Volume: calculated and measured

geikielite (MgTiO3) (R-3)
- calculated, r²SCAN: 10.23 Å³/atom
- calculated, LDA: 9.923 Å³/atom
- calculated, HSE06: 10.18 Å³/atom
- measured: 10.25 Å³/atom (diffraction)
- measured: 10.25 Å³/atom (diffraction)
- measured: 10.26 Å³/atom (diffraction)

C4H5O3F3 (P-1)
- calculated, r2SCAN+D4: 9.64 Å³/atom
- calculated, PET-OMat-S+D3(BJ) (machine-learned potential): 9.987 Å³/atom
- calculated, r2SCAN+rVV10: 9.34 Å³/atom
- measured: 9.98 Å³/atom (100 K, diffraction)

KLiYF5 (P21/c)
- calculated, r²SCAN: 13.54 Å³/atom
- measured: 13.68 Å³/atom (diffraction)

LuOI (P4/nmm)
- calculated, HSE06: 24.92 Å³/atom
- calculated, PBE: 25.94 Å³/atom
- calculated, r²SCAN: 23.59 Å³/atom
- measured: 22.80 Å³/atom (293 K, diffraction)

cubic Cs2NaFeF6
- calculated, MACE-MPA-0 (machine-learned potential): 18 Å³/atom
- calculated, PBEsol: 16.26 Å³/atom
- calculated, PBE: 17.47 Å³/atom
- measured: 16.68 Å³/atom (diffraction)

ZnC3H9P2O6N·H2O (P-1)
- calculated, r2SCAN+rVV10: 8.89 Å³/atom
- calculated, HSE06+D3: 8.98 Å³/atom
- measured: 9.20 Å³/atom (110 K, diffraction)

Heusler SmCu2In
- calculated, r²SCAN: 18.54 Å³/atom
- measured: 19.07 Å³/atom (diffraction)

YSiO2N (Cmcm)
- calculated, r²SCAN: 12.95 Å³/atom
- measured: 12.95 Å³/atom (diffraction)

Na2Th(PO4)2 (C2/c)
- calculated, r²SCAN: 12.49 Å³/atom
- measured: 12.34 Å³/atom (diffraction)

K2ZnSi4O10 (P212121)
- calculated, r²SCAN: 14.68 Å³/atom
- measured: 14.70 Å³/atom (diffraction)

NiAs-type FeTe
- calculated, PBEsol: 17.32 Å³/atom
- calculated, LDA: 17.01 Å³/atom
- calculated, PBE: 18.57 Å³/atom
- measured: 17.67 Å³/atom (diffraction)

Tl6TeO6 (R-3)
- calculated, r²SCAN: 19.48 Å³/atom
- calculated, r2SCAN+U: 19.48 Å³/atom
- measured: 19.02 Å³/atom (diffraction)